DFT results

compound  symmetry  system  theory  remark  result  observed
TaAsCl  -  ultrathin sheet, uniaxially strained by +0.8% along a shortest lattice vector  DFT (PBE)  doubtful: the cells may differ in a second way, such as a distortion that only some of them made, so their differences needn't come from the stated change  lowest optical phonon at the zone centre (negative if imaginary) 90.78 cm⁻¹  -
InAl3N4  P3m1  -1.2% uniaxial strain along [0001]  DFT (PBEsol)  -  mean transverse strain 0.298 %  -
Ge2BiAsTe5  P3m1  -  optB88-vdW  -  volume 30.9 Å³ per atom  -
CSn2  Imma  -  DFT-LDA  doubtful  density of states within about 0.2 eV of the Fermi level 0.387 states/eV per atom  -
CoNi2Cu  C2/m  +1% biaxial strain in the (001) plane  DFT (PBEsol)  -  longest distance from Ni to its first shell of neighbours 2.495 Å; strain normal to the (001) plane -0.989 %  -
SnGeSiS6  Cc  -  r2SCAN meta-GGA  -  density 3.091 g/cm³; mean distance to the nearest neighbour 2.195 Å; lattice constant a 12.89 Å; lattice constant b 12.91 Å; lattice constant c 5.927 Å; β of the conventional cell 116.2 °  -
D023 Al3Zr  I4/mmm  -  WC  -  density of states within about 0.2 eV of the Fermi level 0.269 states/eV per atom  -
ZrTaCN  P3m1  -0.5% biaxial strain in the (0001) plane  DFT (PBE)  -  strain normal to the (0001) plane 0.257 %  -
α-Sn2P2O7  P21/c  under biaxial strain of -0.5% in the (001) plane  HSE06@PBE  -  calculated band gap 4.20 eV  -
SiSe2  C2  under biaxial strain of -2% in the (001) plane  DFT (PBEsol)  -  electron effective mass 0.51 electron masses  -
Pb2Si3  Cm  cell parameters taken from Sn2Si3  DFT (PBEsol)  -  mean distance to the nearest neighbour 2.448 Å; mean distance from the Pb site to its 4 nearest neighbours 2.638 Å  -
Ga5InAs5Sb  P3m1  -  HSE06 hybrid DFT  -  calculated smallest direct gap 0.454 eV  -
Cu  -  -  EAM (force field)  -  bulk modulus 138 GPa  bulk modulus 140 GPa (cold-drawn)
ZrSr2O4  Pbam  under biaxial strain of +1% in the (010) plane  rigid-ion Morse (force field)  -  volume 15.6 Å³ per atom  -
Ru3TiO8  P2/m  under biaxial strain of -3% in the (001) plane  DFT (PBEsol)  -  volume 10.2 Å³ per atom  -
rock-salt AgF  Fm-3m  -  PBE+D3(BJ)  -  volume 15.2 Å³ per atom  volume 14.89 Å³/atom (diffraction)
MgCaBaTeO6  F-43m  -  SevenNet-0 (machine-learned potential)  -  formation energy -2.27 eV per atom  -
δ′-Ti2N  -  under biaxial strain of -1.6% in the (001) plane  WC  -  density of states within about 0.2 eV of the Fermi level 0.388 states/eV per atom  -
NbTi3MoN5  I4mm  -  DFT (PBEsol)  -  volume 9.7 Å³ per atom  -
beta-AlNi  -  -  DFT-LDA  -  volume 11.4 Å³ per atom  volume 11.96 Å³/atom (diffraction)
NiIrRuSi6  I4mm  4.5 GPa  PET-MAD-S 1.6 (machine-learned potential)  -  volume 14.0 Å³ per atom  -
Nb5ZrN6  Cmmm  -  PET-OMAD-S (machine-learned potential)  -  formation energy -1.31 eV per atom  -
NiCoPtSi6  P3m1  -  SevenNet-0 (machine-learned potential)  -  formation energy -0.44 eV per atom  -
MoPdTe4  P-3m1  cell parameters taken from PtMoTe4  rev-vdW-DF2  -  density of states within about 0.2 eV of the Fermi level 0.659 states/eV per atom  -
PbCl2  -  ultrathin sheet, in-plane εxx = εyy = +3%  WC  -  electron affinity 4.32 eV  -
GaMnCu2Se4  I-4  [001] axis strained uniaxially by +1%  DFT (PBEsol)  -  magnetic moment 0.50 μB per atom  -
SeO2  P41212  -  DFT (PBE)  doubtful  calculated band gap 2.38 eV  -
fcc Ga  -  -  rev-vdW-DF2  -  density of states within about 0.2 eV of the Fermi level 0.400 states/eV per atom; mean Fermi velocity 15.27 10⁵ m/s; elastic constant C11 43.42 GPa; elastic constant C12 46.61 GPa; elastic constant C44 5.43 GPa  -
Mn3GeO4  Cm  -  rev-vdW-DF2  -  density of states within about 0.2 eV of the Fermi level 0.469 states/eV per atom; spin polarisation near the Fermi level -6.26 %; largest spin moment on one atom 4.153 μB  -
Cd5Mg3Y2  Amm2  -  PET-OMat-S (machine-learned potential)  -  volume 24.8 Å³ per atom  -
CoFe2Mn  Cmmm  -  PET-OMat-S (machine-learned potential)  -  volume 11.3 Å³ per atom  -
HfTaTi2Si4  Pmmm  -  DFT (PBEsol)  -  formation energy -0.51 eV per atom  -